At the PBEsol level, Ca2TaO4 [I4/mmm, no. 139] (at 2 GPa) shows a D(E) averaged from about 0.2 eV below to about 0.2 eV above E_F of 0.340 states/eV per atom.
At the r2SCAN level, Ga4NPSbAs [I-4] (remark: without LO-TO splitting) shows an ω_max(Γ) of 530 cm⁻¹.
At the HSE06 level, WV2Ru5 [Fmm2] shows an average volume per atom of 13.6 Å³ per atom.
According to PET-OMAD-S (machine-learned potential), ordered K0.5Na1.5PtH2 [P-4m2, no. 115] has an average volume per atom of 18.4 Å³ per atom.
At the LAK level, germanium (Ge) [R-3m, no. 166] shows an average volume per atom of 20.4 Å³ per atom. As measured, Ge (Fd-3m) has a volume of 22.64 Å³/atom (298 K, diffraction).
According to HISS, HgZnTe2 [I-42d] (at 4.5 GPa) has a calculated bandgap energy of 1.68 eV.
According to PBEsol, SiCN2 [Pmn21, no. 31] (biaxially strained by +3% in the (001) plane, cell otherwise fixed) has a strain energy per atom of 27.31 meV per atom and an average in-plane normal stress (+ tensile, − compressive) of 15.74 GPa.
At the r²SCAN+D3(BJ)-ATM level, Zn2InGa3O8 [R-3m] shows a static dielectric constant κ of 10.9.
According to PBEsol, YCuIn [C2/m] has an electron-phonon resistivity at 300 K of 32.5 μΩ·cm.
At the PET-MAD-S 1.6 (machine-learned potential) level, BeZn3S2Se2 [Pm, no. 6] shows an average volume per atom of 19.8 Å³ per atom.
According to r2SCAN, Zr3IrRh2Zn3 [P-62m, no. 189] has an average volume per atom of 16.8 Å³ per atom.
At the LDA level, MgZrN2 [R-3m, no. 166] shows an average volume per atom of 11.0 Å³ per atom.